Crystal  Space group  Case  observed  Theory  Calculated band gap [eV]
ordered In0.75Ga0.25P  No. 215  -3% biaxial strain in the (001) plane  In0.75Ga0.25P (P63mc): band gap = 1.6 eV (nanostructure, 10 K, photoluminescence assigned to band-to-band emission)  GLLB-SC  1.76
ordered Si0.5Ge0.5O2  No. 65  -  -  HSE06 hybrid DFT  4.97